Simulation summary

cesium hafnium bromide in R3̄m, No. 166 by DD-RSH-CAM+SOC -> theoretical smallest valence-to-conduction band gap at the same k-point 5.902 eV
calcium pyroniobate in C2/m, No. 12 by GGA-PBEsol -> formation enthalpy -3.02 eV/atom [experiment: Ca2Nb2O7 (P21): formation enthalpy -3346 kJ/mol (298.15 K)]
NaRhTe₂ in R3̄m, No. 166 by LAK -> volume 26.6 Å^3/atom
Sc₂NaCuO₄ in R3̄m, No. 166, superlattice, 1/1 stacking by SevenNet-l3i5 (machine-learned potential) -> volume 13.8 Å^3/atom